At the MS1 level, AgPt (P4/nmm) (at the lattice parameters of RuPt) shows a calculated band-gap energy of 0.00 eV.
According to optB88-vdW, Ti4PtZn (P4/mmm) (remark: doubtful: it includes the strain energy of another functional's geometry) has an E_f of -0.44 eV atom⁻¹.
According to r²SCAN, Hf2Pd3PtAu2 (C222) has a theoretical density of 15.89 g/cm^3, a mean nearest-neighbor separation of 2.842 Å, an a of 5.729 Å, a lattice parameter b of 8.060 Å, a cell parameter along the c axis of 5.726 Å and a mean interatomic distance between palladium and its 12 nearest neighbouring atoms of 2.859 Å.
According to DFT-LDA, Os4Al3Si (P4/mmm) (at the lattice parameters of Fe4Al3Si) has a mean density of states in a window of roughly ±0.2 eV centred on EF of 0.438 states/eV per atom.
At the BEEF-vdW level, MgCu2SnSSe3 (Cm) shows an E_f of -0.56 eV atom⁻¹.
According to DFT-LDA, rhombohedral aluminum carbide (remark: without LO-TO splitting) has a highest-frequency Γ mode without LO–TO splitting of 880 cm-1. In experiments on it, the highest zone-centre phonon is 864 cm⁻¹ (the highest of six Raman-active modes, at room temperature, by Raman spectroscopy, on a powder).
According to GGA-PBEsol, CdGeAsSb (Cc) (at the lattice parameters of CdSnAsSb) has a lowest ω_opt(Γ) (< 0 if imaginary) of 44.74 cm-1.
According to DD-r2SCANH, LaSeCl (Pnma) has a calculated band-gap energy of 2.59 eV.
At the HSE level, β-tungsten (+1% strain applied along the [110] axis) shows a lowest ω_opt(Γ) (< 0 if imaginary) of 98.19 cm-1.
At the GGA-PBEsol level, CdZnIn4O8 (R3m) shows a polycrystalline shear modulus in the Voigt-Reuss-Hill approximation of 43.91 GPa, an E_VRH of 119.7 GPa, a c11 of 229.9 GPa, a c12 of 120.6 GPa and a c13 of 104.1 GPa.
According to r²SCAN, Be3Hg2ZnS6 (P3m1) (-3.6% biaxial strain in the (0001) plane) has a total energy per atom referenced to zero strain of 21.92 meV per atom and a mean in-plane stress (negative in compression) of -5.540 GPa.
At the r²SCAN level, WRu3Si4 (R3) shows a theoretical density of 9.333 g/cm^3, a mean nearest-neighbor separation of 2.391 Å, an a of 6.701 Å, a cell parameter along the c axis of 8.227 Å and an average distance from the Si site to its 13 nearest neighbors of 2.728 Å.
At the r²SCAN level, InB4P4Sb (Imm2) shows an E_f of -0.04 eV atom⁻¹.
According to WC, ScMo5 (C2/m) (under 3 GPa pressure) has a volume of 15.8 Å³ per atom.
At the DFT-LDA level, Ag3Zn (P63/mmc) shows a volume of 15.4 Å³ per atom.
According to GGA-PBEsol, Hg6S3Se2Te (P3m1) has a polycrystalline shear modulus in the Voigt-Reuss-Hill approximation of 13.89 GPa, an E_VRH of 38.27 GPa, a c11 of 71.52 GPa, a c12 of 45.37 GPa, a c13 of 38.06 GPa and a c33 of 84.86 GPa.
At the WC level, Ta3MoSnP3 (Amm2) (at the lattice parameters of Ta3MoAsP3) shows a calculated band-gap energy of 0.00 eV.
According to GGA-PBEsol, CaMgSi (calcium magnesium silicide) (F-43m) has a c44 of 26.05 GPa, a ν (Hill average) of 0.221, a speed of sound (longitudinal, polycrystalline) of 6.537 km/s, a speed of sound (shear waves, polycrystal) of 3.914 km/s and a θD from elastic constants of 441.9 K.
At the GFN1-xTB (tight binding) level, 2H-tungsten diselenide (P6_3/mmc) (sheared by +1.8% between the [11-20] and [0001] axes) shows a total energy per atom referenced to zero strain of 0.323 meV per atom and a shear stress of 0.296 GPa.
According to SCAN+rVV10, YAgSe2 (P3m1) (at the lattice parameters of YAgS2) has a calculated band-gap energy of 1.72 eV.
According to SevenNet-0+D3(BJ) (machine-learned potential), ThOHI (R-3m) has an E_f of -2.25 eV atom⁻¹.
At the GGA-PBEsol level, InAl2GaAsBi3 (Pm) shows a compression modulus of 45 GPa.
At the r²SCAN level, K4H2ClBr (P2/m) ((001) plane strained biaxially by +3%, remaining dimensions unchanged) (remark: without LO-TO splitting) shows a highest-frequency Γ mode without LO–TO splitting of 571 cm-1.
According to optPBE-vdW, VMnFeSn (F-43m) (at the lattice parameters of TaMnFeSn) (remark: doubtful: the cells may be in different spin or electronic states, so their differences needn't come from the stated change; without LO-TO splitting) has a highest-frequency Γ mode without LO–TO splitting of 216 cm-1.
At the r²SCAN level, CoB (cobalt monoboride) (Pnma) ((001) plane strained biaxially by +1.6%, remaining dimensions unchanged) shows a mean density of states in a window of roughly ±0.2 eV centred on EF of 0.230 states/eV per atom, a total energy per atom referenced to zero strain of 8.423 meV per atom and a mean in-plane stress (negative in compression) of 10.59 GPa.
At the DFT-LDA level, Cu2Al3 (P-3m1) (+2.4% shear strain between [11-20] and [0001]) shows a mean density of states in a window of roughly ±0.2 eV centred on EF of 0.247 states/eV per atom, a total energy per atom referenced to zero strain of 1.513 meV per atom and a shear stress of 1.352 GPa.
According to RS-DDH, ordered Mg0.5Cd0.25Zn0.25O (Pmmm) has a calculated lowest direct bandgap of 3.365 eV.
At the HSE03 level, Fe3GaSi2 (P6/mmm) shows a volume of 14.1 Å³ per atom.
At the TM level, LaNiRuGe2 (I-4m2) shows a volume of 17.6 Å³ per atom.
According to SCAN, Sn2HfSiO6 (R3) has a hole effective mass (harmonic mean over directions) of 0.471 m₀.
At the r²SCAN level, Si4C3Ge (Pmm2) (biaxial ε∥ = +2%, (001) plane) shows a lowest ω_opt(Γ) (< 0 if imaginary) of 153.3 cm-1.
At the r²SCAN level, RbScC2S4O2 (P-1) (remark: doubtful: two programs disagree under PBEsol) shows a cell parameter along the c axis of 7.545 Å.